First-principles data

With DFT (PBEsol), we obtain for Y2PtN2 (I4/mmm) a formation energy of -1.54 eV/atom.
With DFT (PBEsol), we obtain for Ca<sub>4</sub>AsSeSCl (I-4m2, No. 119) (remark: doubtful) a hole mass (harmonic mean over directions) of 0.491 m_e.
Calculations on Ti4InAlC2 (P-6m2) with OFR2 (remark: doubtful: it includes the strain energy of another functional's geometry) yield a formation energy of -0.80 eV/atom.
Calculations on Ac<sub>4</sub>Se<sub>3</sub>STe<sub>2</sub> (Cm, No. 8) (+0.5% [010] uniaxial strain) with DFT (PBEsol) yield a longest distance from S to its first shell of neighbours of 3.008 Å and a mean transverse strain of -0.202 %.
Calculations on Ta8Co3Si (P422) with SevenNet-l3i5 (machine-learned potential) yield a transverse speed of sound in a polycrystal of 1.790 km/s and an elastic Debye temperature of 240.1 K.
With RS-DDH, we obtain for RbKAu<sub>2</sub>Se<sub>2</sub> (Amm2, No. 38) a theoretical band gap of 3.23 eV.
With DFT (PBEsol), we obtain for MgCdS<sub>2</sub> (P1, No. 1) a formation energy of -0.98 eV/atom.
Calculations on InGaSSe2 (R3m) with rVV10 yield a shear modulus (Hill average) of 17.23 GPa, a Young's modulus (Hill average) of 44.60 GPa, an elastic constant C11 of 86.46 GPa, an elastic constant C12 of 29.77 GPa and an elastic constant C13 of 15.65 GPa.
Calculations on VRu<sub>2</sub>Zn (P4/mmm, No. 123) (at p = 8 GPa) with PET-OMAD-S (machine-learned potential) yield a lowest optical phonon at the zone centre (negative if imaginary) of 151.9 cm⁻¹.
Calculations on IrRhIn<sub>2</sub> (Fm-3m, No. 225) with r2SCAN meta-GGA yield a formation energy of -0.33 eV/atom.
Calculations on Rb2AgTlI4 (P2/m) with HSE06 hybrid DFT yield a theoretical smallest direct gap of 4.001 eV.
With HSE06 hybrid DFT, we obtain for TiTaWMo (Pmmm, No. 47) a formation energy of 0.00 eV/atom.
With DFT-LDA, we obtain for MgCdSSe (P3m1, No. 156) (-1.5% (0001) biaxial strain) an energy relative to the unstrained cell of 3.300 meV/atom and a mean in-plane stress, positive in tension of -1.414 GPa.
Calculations on Na<sub>2</sub>HgSiS<sub>3</sub>Te (Cm, No. 8) with r2SCAN meta-GGA yield a formation energy of -0.81 eV/atom.
With DFT (PBEsol), we obtain for ScAg<sub>2</sub>Zn (Fm-3m, No. 225) a bulk modulus of 103 GPa.
Calculations on Nb2FeZn3 (R-3m) with DFT (PBEsol) yield a bulk modulus of 163 GPa.
Calculations on Ti<sub>6</sub>O (P-31m, No. 162) (+3.6% [0001] uniaxial strain) with HSE06 hybrid DFT yield a density of states within about 0.2 eV of the Fermi level of 0.487 states/eV per atom, an energy relative to the unstrained cell of 16.19 meV/atom and a uniaxial stress, positive in tension of 9.518 GPa.
Calculations on AcSBr (P4/nmm, No. 129) with vdW-DF2 yield an electron effective mass of 0.66 m_e.
With r2SCAN+SOC, we obtain for Ti<sub>3</sub>Pt<sub>2</sub>Si (P4/mmm, No. 123) (cell parameters taken from Ti<sub>3</sub>Pt<sub>2</sub>Ga) a density of states within about 0.2 eV of the Fermi level of 0.899 states/eV per atom.
With rVV10, we obtain for BaSrPb4As4 (P2/m) a volume of 32.3 Å³/atom.
With HSE06 hybrid DFT, we obtain for Zn<sub>2</sub>GeSiP<sub>4</sub> (I-4, No. 82) (cell parameters taken from Zn<sub>2</sub>GeSiAs<sub>4</sub>) a theoretical smallest direct gap of 1.943 eV.
Calculations on Rh<sub>2</sub>NiZn<sub>4</sub> (I4/mmm, No. 139) with HSE06 hybrid DFT yield a volume of 14.4 Å³/atom.
With HSE06+D3(BJ), we obtain for Te<sub>2</sub>Se (R3m, No. 160) (-3% (0001) biaxial strain) a theoretical smallest direct gap of 1.070 eV.
With r2SCAN meta-GGA, we obtain for In<sub>2</sub>GaAlP<sub>4</sub> (Pm, No. 6) (-2% [010] uniaxial strain) an energy relative to the unstrained cell of 3.296 meV/atom and a uniaxial stress, positive in tension of -2.314 GPa.
With HSE12s, we obtain for HfWSe2Te2 (P-6m2) a theoretical band gap of 0.00 eV.
Calculations on BaLa<sub>2</sub>InN (P4/mmm, No. 123) with HSE06 hybrid DFT yield a volume of 29.3 Å³/atom.
With DFT (PBEsol), we obtain for GaAlNP (P3m1, No. 156) (+3% [0001] uniaxial strain) a volume of 15.7 Å³/atom.
With r2SCAN meta-GGA, we obtain for In<sub>2</sub>Al<sub>2</sub>P<sub>3</sub>Sb (R3m, No. 160) (+2% (11-20) biaxial strain, out-of-plane dimension fixed) a theoretical band gap of 0.54 eV.
With DFT (PBEsol), we obtain for ScAgSn<sub>2</sub> (P4/mmm, No. 123) a bulk modulus of 81 GPa.
Calculations on H2HgNCl (Pmma) (+0.5% uniaxial strain along [010]) with SCAN+rVV10 yield a volume of 14.9 Å³/atom.
Calculations on In2AlGaP2Sb2 (Cm) with DFT (PBEsol) (remark: doubtful: the gap is so narrow that the bands may be inverted) yield an electron effective mass of 0.04 m_e.
Calculations on beta-InSe (P63/mmc) with PET-OMAD-S+D3(BJ) (machine-learned potential) (remark: without LO-TO splitting) yield a highest zone-center phonon of 230 cm-1. As measured, it has a highest zone-centre phonon of 227 cm⁻¹ (micro-Raman at room temperature).